How well do first-principles methods describe Ba2LaSbO6 (R-3)?

Static dielectric constant. Calculations give 23.68 with DFT-PBEsol, 24 with DFT-HSE06 and 22.4 with DFT-r2SCAN. In the lab it is 15.8 (polycrystal, resonant modes of a filled microwave cavity).